DFT results

r2SCAN run on Ti2CoNi intermetallic (space group Pm-3m, No. 221) finished: largest site-resolved magnetic moment = 1.50 μ_B, magnetisation μ_0M = 0.10 T, magnitude of the spin polarization at the Fermi level = 2 %, energy by which FM order is favored over the best competing order = 10 meV per magnetic atom
r2SCAN+U run on Ni2MoO6 (space group P-31m) finished: largest site-resolved magnetic moment = 1.20 μ_B, magnetisation μ_0M = 0.27 T, magnitude of the spin polarization at the Fermi level = 100 %, energy by which FM order is favored over the best competing order = 12 meV per magnetic atom
r2SCAN run on PdSc2O4 (space group I4/mmm) finished: largest site-resolved magnetic moment = 0.80 μ_B, magnetisation μ_0M = 0.00 T, energy by which FM order is favored over the best competing order = -80 meV per magnetic atom
r2SCAN+rVV10 run on As1 F1 Ti2 (space group P2_1/m, No. 11) (remark: the magnetic order is undecided) finished: largest site-resolved magnetic moment = 0.55 μ_B, magnetisation μ_0M = 0.03 T, magnitude of the spin polarization at the Fermi level = 15 %, energy by which FM order is favored over the best competing order = -1 meV per magnetic atom
r2SCAN run on Ca3 Nb3 O12 Ti1 Y1 (space group Pc, No. 7) finished: largest site-resolved magnetic moment = 0.44 μ_B, magnetisation μ_0M = 0.00 T, magnitude of the spin polarization at the Fermi level = 0.00 %, energy by which FM order is favored over the best competing order = -8 meV per magnetic atom
r2SCAN+U run on Rb13Fe17O32 (space group R3) finished: largest site-resolved magnetic moment = 3.65 μ_B, magnetisation μ_0M = 0.03 T, magnitude of the spin polarization at the Fermi level = 87 %, energy by which FM order is favored over the best competing order = -298 meV per magnetic atom
r2SCAN+rVV10 run on Cr3Mn2 intermetallic (space group P-42_1m, No. 113) finished: largest site-resolved magnetic moment = 3.47 μ_B, magnetisation μ_0M = 0.25 T, magnitude of the spin polarization at the Fermi level = 14 %
r2SCAN+U+rVV10 run on monoclinic wolframite-type CuWO4 (space group P2/c) finished: largest site-resolved magnetic moment = 0.74 μ_B, magnetisation μ_0M = 0.00 T, energy by which FM order is favored over the best competing order = -9 meV per magnetic atom [experimental value: CuWO4 (P-1): ordered moment 0.67 μB (for Cu)]
r2SCAN run on Fe8Rh3Pd (space group P4/mmm) (remark: the magnetic order is undecided) finished: largest site-resolved magnetic moment = 3.16 μ_B, magnetisation μ_0M = 2.06 T, magnitude of the spin polarization at the Fermi level = 63 %, energy by which FM order is favored over the best competing order = 0.0 meV per magnetic atom
r2SCAN run on Zr4Mn intermetallic (space group I4/m, No. 87) finished: largest site-resolved magnetic moment = 3.20 μ_B, magnetisation μ_0M = 0.00 T, magnitude of the spin polarization at the Fermi level = 0.00 %, energy by which FM order is favored over the best competing order = -32 meV per magnetic atom
r2SCAN+U run on strontium zinc nickel oxide (SrZnNiO3) (space group Pmmn, No. 59) finished: largest site-resolved magnetic moment = 1.67 μ_B, magnetisation μ_0M = 0.00 T, energy by which FM order is favored over the best competing order = -38 meV per magnetic atom
r2SCAN+U+rVV10 run on H2 Ni16 O17 (space group P-1, No. 2) finished: largest site-resolved magnetic moment = 1.65 μ_B, magnetisation μ_0M = 0.00 T, energy by which FM order is favored over the best competing order = -103 meV per magnetic atom
r2SCAN run on strontium yttrium copper oxide (Sr2YCu2O6) (space group I4/mmm, No. 139) finished: largest site-resolved magnetic moment = 0.65 μ_B, magnetisation μ_0M = 0.00 T, magnitude of the spin polarization at the Fermi level = 0.00 %, energy by which FM order is favored over the best competing order = -52.2 meV per magnetic atom
r2SCAN run on W2FePd intermetallic (space group Pmm2, No. 25) finished: largest site-resolved magnetic moment = 2.65 μ_B, magnetisation μ_0M = 0.00 T, magnitude of the spin polarization at the Fermi level = 0.00 %, energy by which FM order is favored over the best competing order = -83 meV per magnetic atom
r2SCAN+rVV10 run on manganese gallium aluminum telluride (MnGaAlTe4) (space group Pmn2_1, No. 31) finished: largest site-resolved magnetic moment = 4.31 μ_B, magnetisation μ_0M = 0.00 T, energy by which FM order is favored over the best competing order = -77 meV per magnetic atom
r2SCAN run on V3Cr5Ag2 intermetallic (space group P4mm, No. 99) (remark: the magnetic order is undecided) finished: largest site-resolved magnetic moment = 3.08 μ_B, magnetisation μ_0M = 0.00 T, magnitude of the spin polarization at the Fermi level = 0.00 %